Computed values

PET-OMat-S (machine-learned potential) predicts that LaFe₅ (P6/mmm) (remark: without LO-TO splitting) has an ω_max(Γ) of 266 cm-1.
CHGNet 0.3.0 (machine-learned potential) gives Bi₂BAlO₆ (P4/mmm) (remark: without LO-TO splitting) an ω_max(Γ) of 1017 cm-1.
GGA-PBEsol gives copper(II) sulfide (CuS) (P4₂/mmc) (remark: without LO-TO splitting) an ω_max(Γ) of 351 cm-1. Experimentally, CuS (hexagonal covellite, P63/mmc) has a highest zone-centre phonon of 471 cm⁻¹ (film, Raman spectroscopy).
DFT-LDA predicts that HgZnSeTe (Pmm2) (remark: without LO-TO splitting) has an ω_max(Γ) of 202 cm-1.
SevenNet-0 (machine-learned potential) gives In₂GeSiO₇ (Cm) (remark: without LO-TO splitting) an ω_max(Γ) of 1033 cm-1.
GGA-PBEsol predicts that ScAl₃O₆ (R3) (+3.6% axial strain along [0001] at fixed cross-section) (remark: without LO-TO splitting) has an ω_max(Γ) of 674 cm-1.
MACE-MPA-0 (machine-learned potential) gives YBiAl2O6 (P-3m1) (remark: without LO-TO splitting) an ω_max(Γ) of 817 cm-1.
MACE-MPA-0 (machine-learned potential) gives CoPd₃B₂ (Fmm2) (remark: without LO-TO splitting) an ω_max(Γ) of 391 cm-1.